Calculations on cubic Fe-Co compound Fe2Co in Fd-3m, no. 227 (in the Fe2Pd lattice) with PET-OMat-S (machine-learned potential) (remark: without LO-TO splitting) yield a top zone-centre optical mode of 390 cm-1.

With MACE-MPA-0 (machine-learned potential), we obtain for tetragonal lanthanum gold palladium germanide LaAuPdGe2 in I-4m2, no. 119 (remark: without LO-TO splitting) a top zone-centre optical mode of 209 cm-1.

Calculations on tetragonal zirconium nickel silicide ZrNi2Si2 in I4/mmm, no. 139 (+1.2% isotropic strain within the (001) plane) with r2SCAN (remark: without LO-TO splitting) yield a top zone-centre optical mode of 488 cm-1.

With PBEsol, we obtain for monoclinic ordered In0.25Ga0.25Al0.5P0.5Sb0.5 in P2, no. 3 (-1.2% isotropic strain within the (001) plane) (remark: without LO-TO splitting) a top zone-centre optical mode of 385 cm-1.

With r2SCAN, we obtain for tetragonal YRu2GeSi in I4mm, no. 107 (+3% biaxial strain in (001), no Poisson relaxation) (remark: without LO-TO splitting) a top zone-centre optical mode of 360 cm-1.

With PBEsol, we obtain for Ge3P4 in P-43m (remark: without LO-TO splitting) a top zone-centre optical mode of 359 cm-1.

Calculations on rhombohedral scandium lead tin oxide Sc2PbSnO6 in R3, no. 146 (+2% isotropic strain within the (0001) plane) with PBEsol (remark: without LO-TO splitting) yield a top zone-centre optical mode of 627 cm-1.

Calculations on B11 TiCu (-1.2% isotropic strain within the (100) plane) with PBEsol (remark: without LO-TO splitting) yield a top zone-centre optical mode of 316 cm-1.

With GAM, we obtain for tetragonal ordered Cd0.25Hg0.5Zn0.25Te in P-4m2, no. 115 (-2% isotropic strain within the (110) plane) (remark: without LO-TO splitting) a top zone-centre optical mode of 152 cm-1.

Calculations on trigonal ordered In3P0.5Sb0.5Bi2 in P3m1, no. 156 with PBEsol (remark: without LO-TO splitting) yield a top zone-centre optical mode of 284 cm-1.

Calculations on tetragonal zirconium nickel copper silicide ZrNiCuSi2 in I-4m2, no. 119 with HSE06 (remark: without LO-TO splitting) yield a top zone-centre optical mode of 509 cm-1.

Calculations on orthorhombic scandium cobalt carbide ScCoC2 in Amm2, no. 38 with SevenNet-l3i5 (machine-learned potential) (remark: without LO-TO splitting) yield a top zone-centre optical mode of 1326 cm-1.

With HISS, we obtain for tetragonal Cr-Co-Ni compound CrCoNi2 in P4/mmm, no. 123 (in the CrCoPt2 lattice) (remark: doubtful: it relaxed to a cell whose proportions differ from the given one's by over 8%; without LO-TO splitting) a top zone-centre optical mode of 232 cm-1.

With r2SCAN, we obtain for rhombohedral Al2B2P3Sb in R3m, no. 160 (remark: without LO-TO splitting) a top zone-centre optical mode of 747 cm-1.

Calculations on Ni2CuZn in C2/m with PET-OMat-S (machine-learned potential) (remark: without LO-TO splitting) yield a top zone-centre optical mode of 277 cm-1.

With SOGGA, we obtain for YLaAl4 in F-43m (remark: without LO-TO splitting) a top zone-centre optical mode of 373 cm-1.

With PBEsol, we obtain for rhombohedral ordered AlP0.5Sb0.5 in R3m, no. 160 (remark: without LO-TO splitting) a top zone-centre optical mode of 414 cm-1.

With HSE06, we obtain for cubic V-Ru-Ag-Zn compound VRuAgZn in F-43m, no. 216 (remark: without LO-TO splitting) a top zone-centre optical mode of 214 cm-1.

Calculations on FrCs4HBr4 in I4/m (+3% uniaxial strain along [100]) with HSE06 (remark: without LO-TO splitting) yield a top zone-centre optical mode of 378 cm-1.

With r2SCAN, we obtain for orthorhombic Sc-Pb compound ScPb in Cmcm, no. 63 (remark: without LO-TO splitting) a top zone-centre optical mode of 202 cm-1.

Experimentally, H2 (P63/mmc) at ambient pressure has a highest zone-centre phonon of 4150 cm⁻¹ (coherent Raman spectroscopy of the Q1(0) vibron). With MACE-MPA-0+D3(BJ) (machine-learned potential), we obtain for tetragonal hydrogen in I4/mmm, no. 139 (under 1 GPa) (remark: without LO-TO splitting) a top zone-centre optical mode of 4339 cm-1.

With PET-OMat-S (machine-learned potential), we obtain for rhombohedral MgPb2Ge2S5 in R3m, no. 160 (remark: without LO-TO splitting) a top zone-centre optical mode of 293 cm-1.

Calculations on trigonal niobium titanium carbide NbTi5C6 in P-3m1, no. 164 with HSE06 (remark: without LO-TO splitting) yield a top zone-centre optical mode of 758 cm-1.

With SOGGA, we obtain for trigonal cesium lithium palladium fluoride CsLiPdF6 in P312, no. 149 (remark: without LO-TO splitting) a top zone-centre optical mode of 601 cm-1.